In experiments on ThNi (Pnma), the volume is 21.84 Å³/atom (diffraction). With DFT (r2SCAN), we obtain for ThNi (Pnma) an atomic volume of 21.4 Å³/atom.
With r²SCAN+rVV10, we obtain for AgMg₂AlS₄ (Pmn2₁) an atomic volume of 21.8 Å³/atom.
With DFT (r2SCAN), we obtain for Ag₁₆Hg₈Ge₇IrS₃₂ (P1) an atomic volume of 23.1 Å³/atom.
In the lab, PrOBr (P4/nmm) shows a volume of 20.59 Å³/atom (293 K, diffraction). Calculations on PrOBr (P4/nmm) with r²SCAN+rVV10 yield an atomic volume of 20.7 Å³/atom.
Calculations on Ge5Te4Se (Imm2) with r²SCAN+rVV10 yield an atomic volume of 26.2 Å³/atom.
With r²SCAN+rVV10, we obtain for Ca₂BiScO₆ (P2₁/c) an atomic volume of 12.7 Å³/atom.
Calculations on CdIn₂SnAs₄ (I4̄2m) with HSEsol yield an atomic volume of 27.6 Å³/atom.
Calculations on chalcopyrite CdSiAs₂ with DFT (r2SCAN) yield an atomic volume of 23.9 Å³/atom.
Calculations on 2H-VSe₂ with r²SCAN+rVV10 yield an atomic volume of 20.5 Å³/atom.
With DFT (r2SCAN), we obtain for Hf₂₄Ge₁₅Bi (Imm2) an atomic volume of 19.0 Å³/atom.
With DFT (r2SCAN), we obtain for CoNi (R3̄m) an atomic volume of 10.6 Å³/atom.
Calculations on Pb₂₇Sn₈VTe₃₆ (Pmm2) with r²SCAN+rVV10 yield an atomic volume of 33.4 Å³/atom.
With r²SCAN+rVV10, we obtain for Bi15AuGe16Te48 (C2) an atomic volume of 33.9 Å³/atom.
Calculations on Na₂Mg₃I₈ (R3̄m) with r²SCAN+rVV10 yield an atomic volume of 35.6 Å³/atom.
Measurements on TlCd(NO2)3 (R3) find a volume of 14.07 Å³/atom (diffraction). Calculations on TlCd(NO₂)₃ (R3) with r²SCAN+rVV10 yield an atomic volume of 13.5 Å³/atom.
Calculations on CuGa₅O₈ (F4̄3m) with r²SCANh yield an atomic volume of 10.2 Å³/atom.